Computed values

## AlIn3P2As2 [Pm]
GGA-PBEsol results
volume: 25.3 Å³/atom

## SrAs2O6 [P-31m], at 8 GPa
GGA-PBE results
volume: 12.2 Å³/atom

## HfTaN2 [P-6m2]
GGA-PBE results
volume: 11.2 Å³/atom

## Pb3Sn2S2Se3 [R3m]
GGA-PBE results
volume: 28.3 Å³/atom

## ordered W0.8Mo0.2C [Cm], 20 GPa
PET-MAD-S 1.6 (machine-learned potential) results
volume: 9.9 Å³/atom

## Ag2CoMn3O8 [R3m]
PBE+U results
volume: 11.8 Å³/atom

## PbZrO3 [Pnma]
GGA-PBEsol results
volume: 13.9 Å³/atom
observed: PbZrO3 (Pbam): volume 14.27 Å³/atom (100 K, diffraction)

## InP
LDA results
volume: 24.9 Å³/atom
observed: volume 25.03 Å³/atom (diffraction)

## La2MnCoSi2 [P-4m2], under uniaxial strain of +2.4% in the [110] direction
MACE-MPA-0 (machine-learned potential) results
volume: 20.7 Å³/atom

## MgZn2O3 [Cmc21], under uniaxial strain of -1.6% in the [010] direction
PET-OMat-S (machine-learned potential) results
volume: 12.3 Å³/atom

## TiGe3C4 [P3m1]
GFN1-xTB (tight binding) results
volume: 12.2 Å³/atom

## ordered Sn0.5Ge0.5 [F222], (100) in-plane biaxial strain of -3.6%
PET-MAD-S 1.6 (machine-learned potential) results
volume: 22.5 Å³/atom